Q: What does r2SCAN meta-GGA give for SrSnZnSb$_{2}$ (Cmc2$_{1}$) (constrained to the BaSnZnSb$_{2}$ lattice)?
A: The lowest ω$_{opt}$(Γ) (< 0 if imaginary) is 38.33 1/cm.

Q: What does PET-OMAD-S (machine-learned potential) give for CaMg$_{2}$Ag$_{4}$ (I4/mmm)?
A: The lowest ω$_{opt}$(Γ) (< 0 if imaginary) is 64.10 1/cm.

Task: estimate the HSE06 hybrid DFT result for ordered In$_{0.75}$Al$_{0.25}$As$_{0.5}$Sb$_{0.5}$ (Cmm2) ([010] axis strained by +1%, remaining dimensions unchanged).
Answer: lowest ω$_{opt}$(Γ) (< 0 if imaginary) 48.58 1/cm

Q: What does r2SCAN meta-GGA give for Au$_{2}$ZnGa$_{2}$ (P$\bar{3}$m1) (constrained to the Pt$_{2}$ZnGa$_{2}$ lattice)?
A: The lowest ω$_{opt}$(Γ) (< 0 if imaginary) is 40.04 1/cm.

Q: What does DFT (PBEsol) give for hcp aluminum (P6$_{3}$/mmc) ([0001] axis strained uniaxially by -0.8%)?
A: The lowest ω$_{opt}$(Γ) (< 0 if imaginary) is 151.6 1/cm.

Task: estimate the DFT (PBEsol) result for FeSi-type PtAl (ε$_{biax}$ = +1.6% in the (111) plane).
Answer: lowest ω$_{opt}$(Γ) (< 0 if imaginary) 92.67 1/cm

Q: What does DFT (PBEsol) give for Ge$_{2}$Sn$_{4}$Se$_{5}$Te (P3m1) (ε$_{biax}$ = -1.5% in the (11$\bar{2}$0) plane)?
A: The lowest ω$_{opt}$(Γ) (< 0 if imaginary) is 12.01 1/cm.

Task: estimate the r2SCAN meta-GGA result for ordered InP$_{0.8}$Sb$_{0.2}$ (Imm2) (ε$_{biax}$ = -1.2% in the (100) plane).
Answer: lowest ω$_{opt}$(Γ) (< 0 if imaginary) 42.32 1/cm

Task: estimate the HSE06 hybrid DFT result for ordered PtSe$_{0.5}$S$_{0.5}$ (Fmmm) ([100] axis strained uniaxially by -0.75%).
Answer: lowest ω$_{opt}$(Γ) (< 0 if imaginary) 83.41 1/cm

Task: estimate the PET-OMat-S (machine-learned potential) result for CaMgGe (P4/nmm).
Answer: lowest ω$_{opt}$(Γ) (< 0 if imaginary) 99.39 1/cm

Task: estimate the PET-OMat-S (machine-learned potential) result for Mn4Fe2GeSi (P-4m2).
Answer: lowest ω$_{opt}$(Γ) (< 0 if imaginary) 151.8 1/cm

Task: estimate the r2SCAN meta-GGA result for YScIn$_{2}$N$_{4}$ (P4mm) (ε$_{biax}$ = -2% in the (001) plane).
Answer: lowest ω$_{opt}$(Γ) (< 0 if imaginary) 109.4 1/cm

Q: What does DFT (PBEsol) give for LiLu$_{2}$NbO$_{6}$ (R3) (constrained to the LiSc$_{2}$NbO$_{6}$ lattice)?
A: The lowest ω$_{opt}$(Γ) (< 0 if imaginary) is 117.8 1/cm, the direction-averaged optical dielectric constant is 4.629, the zero-frequency electronic refractive index (directional average) is 2.151 and the refractive index difference n$_{e}$ − n$_{o}$ is -0.045.

Task: estimate the PET-MAD-S 1.6 (machine-learned potential) result for ZnAlPS (R3m).
Answer: lowest ω$_{opt}$(Γ) (< 0 if imaginary) 88.92 1/cm

Q: What does r2SCAN meta-GGA give for hafnon (hafnium silicate)?
A: The lowest ω$_{opt}$(Γ) (< 0 if imaginary) is 144.5 1/cm, the mean κ$_{lat}$ (T = 300 K) is 20.36 W m-1 K-1, the lattice contribution to the thermal conductivity normal to the c axis at 300 K is 19.65 W m-1 K-1, the κ$_{ph}$ ∥ c at 300 K is 21.80 W m-1 K-1 and the isotropic average of the lattice thermal conductivity tensor at 300 K in the absence of isotopic disorder is 20.51 W m-1 K-1.
When it is measured, the thermal conductivity is 13.3 W/(m K) (polycrystal, 97.6% dense, 303 K, laser flash and hot disk) and the thermal conductivity is 11 W/(m K) (polycrystal, 295 K).

Task: estimate the MACE-MPA-0 (machine-learned potential) result for In$_{3}$Bi$_{2}$ (P$\bar{3}$m1).
Answer: lowest ω$_{opt}$(Γ) (< 0 if imaginary) 33.15 1/cm